Computed values

## BCT-zinc oxide, +1% uniaxial strain along [001]
RPBE results
remark: without LO-TO splitting
highest phonon wavenumber at q = 0 (without LO–TO splitting): 545 cm^-1
experimental value: ZnO (P63mc): highest zone-centre phonon = 552 cm⁻¹ (the silent B1 mode, at 10 K, by inelastic neutron scattering, on a single crystal)

## InBN2 in P3m1
MACE-MPA-0 (machine-learned potential) results
c11: 74.66 GPa
c12: 313.8 GPa
c13: 94.05 GPa
c33: 472.8 GPa
c44: 71.82 GPa

## ReMoTe4 in P-6m2, at 4 GPa
rev-vdW-DF2 results
volume: 23.5 Å3/atom

## GaAl2 in Immm
PET-MAD-S 1.6 (machine-learned potential) results
heat of formation: 0.05 eV per atom